DFT results

Task: estimate the PBE0@PBE result for GaAl$_2$In$_3$N$_6$ [Cm, no. 8].
Answer: calculated band gap 2.35 eV

Q: What does PBEsol give for GaBi$_2$SbTe$_6$ [Cm, no. 8]?
A: The calculated band gap is 0.00 eV.

Task: estimate the HSEsol result for the (11-20) facet of akimotoite (magnesium metasilicate) (4.7 Å thick layer).
Answer: calculated band gap 5.59 eV
Measurements on bulk MgSiO3 (enstatite, Pbca) find a band gap of 8.8 eV (300 K, normal-incidence specular reflectance).

Task: estimate the HSE06 result for the (1 1 0) facet of Mg$_2$Si (magnesium silicide) [Fm-3m, no. 225] (4.5 Å thick layer).
Answer: calculated band gap 1.11 eV
Experimentally, bulk Mg2Si (Fm-3m) has a band gap of 0.77 eV (extrapolated to 0 K).

Q: What does revPBE give for Li2VBiO6 [R3]?
A: The calculated band gap is 0.95 eV.

Q: What does TPSS give for the (11-20) surface of CdInAlO4 [R3m] (8.4 Å film)?
A: The calculated band gap is 1.27 eV.

Task: estimate the PW91 result for Mo$_2$Ta$_3$C$_5$ [Immm, no. 71].
Answer: calculated band gap 0.00 eV

Task: estimate the r2SCAN result for the (10-10) YLa surface [P6$_3$/mmc, no. 194] (6.4 Å thick layer).
Answer: calculated band gap 0.00 eV
Experimentally, bulk YLa (phase not stated) has a band gap of 0 eV (a metal, no gap).

Q: What does PBEsol give for the (0 0 1) alpha-lead fluoride surface (11.5 Å thick layer)?
A: The calculated band gap is 4.22 eV.
In the lab, bulk PbF2 (phase not stated) shows a band gap of 5.8 eV (300 K).

Q: What does PBE+D3(BJ) give for an atomically thin sheet of ε-indium monoselenide (2-layer)?
A: The calculated band gap is 1.08 eV.
Experimentally, InSe (P-6m2) has an optical gap of 1.9 eV (film, 2 layers, 300 K, photoluminescence).

Q: What does PW91 give for a (11-20) thin film of AlGaN$_2$ (~8 Å thick, outermost Al replaced by Sc)?
A: The calculated band gap is 2.10 eV.

Q: What does PBE give for the (1 0 0) Tl$_2$Ag$_2$AsCl surface [Pmn2$_1$, no. 31] (6.9 Å thick layer)?
A: The calculated band gap is 0.86 eV.

Q: What does RPBE give for the (1 0 0) NbTiO$_4$ surface [I-4m2, no. 119] (3.9 Å thick layer)?
A: The calculated band gap is 0.00 eV.

Q: What does GLLB-SC give for an atomically thin sheet of SnC (tin carbide)?
A: The calculated band gap is 2.24 eV.

Task: estimate the HSE06@PBE result for the (1 1 0) CsCl-type cesium auride surface (12.4 Å thick layer).
Answer: calculated band gap 1.71 eV
When bulk CsAu (CsCl type, Pm-3m) is measured, the optical gap is 2.6 eV (298 K).

Q: What does HSE06 give for the (11-20) ZnCdTe$_2$ surface [P3m1, no. 156] (4.4 Å thick layer)?
A: The calculated band gap is 3.29 eV.

Task: estimate the PBE0@PBE result for the (0 0 1) facet of HfOS (hafnium oxysulfide) [P2$_1$3, no. 198] (8.4 Å thick layer).
Answer: calculated band gap 4.04 eV

Task: estimate the PBEsol result for MoW$_2$N$_3$ [Cm, no. 8].
Answer: calculated band gap 0.00 eV

Task: estimate the HSE06@PBE result for K2GeF6 [P-3m1].
Answer: calculated band gap 8.46 eV

Q: What does HSE06@PBE give for Sn3Se4S2 [P-1]?
A: The calculated band gap is 1.54 eV.

Q: What does RPBE give for NbP (niobium phosphide) [I4$_1$md, no. 109]?
A: The calculated band gap is 0.00 eV.
When it is measured, the band gap is 0 eV (a metal, no gap).

Q: What does PBEsol give for CoW [P-6m2, no. 187]?
A: The calculated band gap is 0.00 eV.

Q: What does HSE06 give for the (1 0 0) LaTeF surface [P4/nmm, no. 129] (10.6 Å thick layer)?
A: The calculated band gap is 2.03 eV.

Q: What does r2SCAN give for the (11-20) Zn$_2$SrSb$_2$ surface [P-3m1, no. 164] (9.0 Å thick layer)?
A: The calculated band gap is 0.97 eV.
As measured, bulk Zn2SrSb2 (P-3m1) has a band gap of 0.27 eV (polycrystal, thermal gap from the Seebeck maximum).

Q: What does HSE06 give for the (11-20) MgSrSeTe surface [R3m, no. 160] (8.7 Å thick layer)?
A: The calculated band gap is 2.59 eV.

Q: What does HSE06@PBE give for the (11-20) surface of Li4NCl [R-3m] (5.4 Å film)?
A: The calculated band gap is 2.31 eV.

Task: estimate the PBE result for the (0001) surface of β-Si3N4 [P63/m] (4.4 Å film).
Answer: calculated band gap 1.21 eV
As measured, bulk Si3N4 (c (cubic), Fd-3m) has a band gap of 4.8 eV.

Q: What does PBE+D3(BJ) give for an atomically thin sheet of YLaO$_2$I$_2$ [Imma, no. 74] (2-layer)?
A: The calculated band gap is 3.54 eV.

Q: What does HSE06 give for K2TaNbO6 [Fm-3m]?
A: The calculated band gap is 3.17 eV.
In the lab, KTa0.5Nb0.5O3 (alloy) shows a band gap of 3.6 eV.

Task: estimate the HSE06@PBE result for the (1 1 0) Rb$_3$BrI$_2$ surface [P4/mmm, no. 123] (9.1 Å thick layer).
Answer: calculated band gap 4.24 eV

Task: estimate the GW (G₀W₀@PBEsol) result for ScAlN2 [Pmn21].
Answer: calculated band gap 2.65 eV

Q: What does HSE06 give for Ga4AlP2As3 [I-4m2]?
A: The calculated band gap is 2.07 eV.